Benchmark for Re2P (Pnma)

Density: calculated: r²SCAN 16.37 g/cm³; PBE 16.11 g/cm³ | measured: 16.4 g/cm³ (X-ray); 16.387 g/cm³ (X-ray)
Volume: calculated: MS2 13.45 Å³/atom; vdW-DF3-opt2 13.73 Å³/atom; B3LYP 14.05 Å³/atom; HSE06 13.45 Å³/atom; PBEsol 13.48 Å³/atom; r²SCAN0 13.33 Å³/atom; optB86b-vdW 13.74 Å³/atom; PBE 13.86 Å³/atom; PBE0 13.45 Å³/atom; r²SCAN 13.64 Å³/atom; BEEF-vdW 13.84 Å³/atom; r²SCANh 13.51 Å³/atom; revPBE 13.97 Å³/atom; LDA 13.3 Å³/atom | measured: 13.62 Å³/atom (diffraction)
Bulk modulus: calculated: PBE+D3 321 GPa; PET-MAD, Reuss's bound at 300 K, on a structure that the potential relaxed and DFT didn't 237 GPa; revTPSS 331 GPa; LDA 335 GPa; HSE06 339 GPa; rVV10 278 GPa; optB86b-vdW 308 GPa; PBEsol 325 GPa; PBE0 342 GPa; revPBE+D3 333 GPa; r²SCAN+D3 326 GPa; PBE 299 GPa; optB88-vdW 289 GPa; r²SCAN 316 GPa | measured: 304 GPa (powder)